Q: What does PET-OMat-S (machine-learned potential) give for ScZrCu6 (P4/mmm)?
A: The shear modulus (Hill average) is 35.73 GPa, the Young's modulus (Hill average) is 98.55 GPa, the elastic constant C11 is 183.5 GPa, the elastic constant C12 is 94.89 GPa, the elastic constant C13 is 126.3 GPa and the elastic constant C33 is 160.1 GPa.

Task: estimate the MS-B86bl result for HfNi$_{2}$Si$_{2}$ (I4/mmm) (under uniaxial strain of +1% in the [001] direction).
Answer: density of states within about 0.2 eV of the Fermi level 0.531 states/eV per atom, energy relative to the unstrained cell 0.683 meV/atom and uniaxial stress, positive in tension 1.464 GPa

Q: What does PBEsol+DMFT give for MgCoGe (P4/nmm) (ε$_{biax}$ = -0.75% in the (001) plane)?
A: The calculated band gap is 0.00 eV.

Q: What does DFT (PBEsol) give for ZrCu$_{2}$Ga (Fm-3m)?
A: The elastic constant C44 is 58.00 GPa, the Poisson's ratio (Hill average) is 0.370, the longitudinal speed of sound in a polycrystal is 4.915 km/s, the transverse speed of sound in a polycrystal is 2.234 km/s and the elastic Debye temperature is 307.4 K.

Task: estimate the LDA+SOC result for Ni$_{2}$AuZn (C2/m).
Answer: density of states within about 0.4 eV of the Fermi level 1.094 states/eV per atom, largest spin moment on one atom 0.181 μB and largest orbital moment on one atom, in size 0.012 μB

Task: estimate the MS-B86bl result for GaAlNAs (R3m).
Answer: density of states within about 0.2 eV of the Fermi level 0.146 states/eV per atom

Q: What does PET-MAD-S 1.6+D3(BJ) (machine-learned potential) give for FrRbAg$_{2}$Te$_{2}$ (P-3m1) (P = 3 GPa)?
A: The volume is 32.2 Å³ per atom.

Q: What does HSE06+D3(BJ) give for CuF$_{2}$ (Cmce)?
A: The calculated band gap is 3.95 eV.

Q: What does DFT (PBEsol) give for V$_{2}$TiSiC$_{4}$ (P3m1) (remark: without LO-TO splitting)?
A: The highest zone-center phonon frequency is 750 cm⁻¹.

Task: estimate the DFT (PBEsol) result for ZrTiMo (I4mm).
Answer: volume 17.7 Å³ per atom

Q: What does DFT-LDA give for TiMoSi (P-62m) (remark: doubtful: the average over energy may be far from the value at the Fermi level itself, and can even change the other way)?
A: The density of states within about 0.2 eV of the Fermi level is 0.950 states/eV per atom.

Q: What does DFT (r2SCAN) give for TaNbMo$_{2}$P$_{4}$ (Pmm2)?
A: The lattice constant a is 3.281 Å, the lattice constant b is 6.490 Å, the lattice constant c is 5.687 Å, the density is 8.085 g/cm³ and the mean distance to the nearest neighbour is 2.486 Å.

Q: What does r2SCAN+D3(BJ)-ATM+SOC give for Cs$_{2}$CaCl$_{2}$I$_{2}$ (I4/mmm) (under uniaxial strain of +3% in the [100] direction)?
A: The volume is 41.0 Å³ per atom.

Q: What does AM05+SOC give for Rh2Cu3 (R-3m)?
A: The density of states within about 0.2 eV of the Fermi level is 1.247 states/eV per atom, the largest spin moment on one atom is 0.676 μB and the largest orbital moment on one atom, in size is 0.094 μB.

Task: estimate the vdW-DF-cx result for Hf2Mn3Fe (R-3m) (+2% uniaxial strain along [0001], other dimensions held).
Answer: density of states within about 0.2 eV of the Fermi level 0.985 states/eV per atom, spin polarisation near the Fermi level 0.19 % and largest spin moment on one atom 1.463 μB

Q: What does DFT (r2SCAN) give for MgZn$_{3}$S$_{4}$ (C2/m)?
A: The volume is 16.6 Å³ per atom.

Task: estimate the hybrid DFT (HSE06) result for Mg$_{2}$CdO$_{3}$ (P-6m2) (in the unit cell of Mg$_{2}$ZnO$_{3}$).
Answer: calculated band gap 2.69 eV

Q: What does DFT (r2SCAN) give for SnGe$_{2}$STe$_{2}$ (Cm)?
A: The volume is 27.4 Å³ per atom.

Q: What does r2SCAN+D4 give for NaCd$_{2}$InSe$_{4}$ (I-42m)?
A: The hole mass (harmonic mean over directions) is 0.387 m_e and the highest zone-centre vibration of the computed cell is 214.6 cm⁻¹.

Q: What does hybrid DFT (HSE06) give for LaAuGa$_{6}$ (P4/mmm) (ε$_{biax}$ = +1% in the (100) plane)?
A: The density of states within about 0.2 eV of the Fermi level is 0.189 states/eV per atom, the energy relative to the unstrained cell is 1.499 meV/atom and the mean in-plane stress, positive in tension is 1.272 GPa.

Task: estimate the r2SCAN+D3(BJ)-ATM result for Ga$_{2}$Se$_{3}$ (I4$_{1}$md) (under biaxial strain of +2.4% in the (001) plane, other dimensions fixed).
Answer: mean electronic relative permittivity 5.330, long-wavelength refractive index (mean over directions) 2.309 and birefringence (extraordinary less ordinary index) -0.088
When unstrained Ga2Se3 (F-43m) is measured, the refractive index is 2.7 (Wemple-DiDomenico fit to the index from reflectance below the gap). When unstrained Ga2Se3 (phase not stated) is measured, the electronic permittivity is 8.9.

Task: estimate the DFT (r2SCAN) result for Mo$_{2}$RuRh$_{3}$Si$_{2}$ (I4mm).
Answer: density 10.13 g/cm³, mean distance to the nearest neighbour 2.534 Å, lattice constant a 3.946 Å, lattice constant c 13.85 Å, mean distance from Ru to its 13 nearest neighbours 2.694 Å and mean distance from Rh to its 13 nearest neighbours 2.707 Å

Q: What does rev-vdW-DF2 give for BaZnAlSi$_{2}$ (I-4m2)?
A: The volume is 21.3 Å³ per atom.

Q: What does GFN1-xTB (tight binding) give for Ga$_{5}$NP$_{4}$ (I-4)?
A: The bulk modulus is 71 GPa.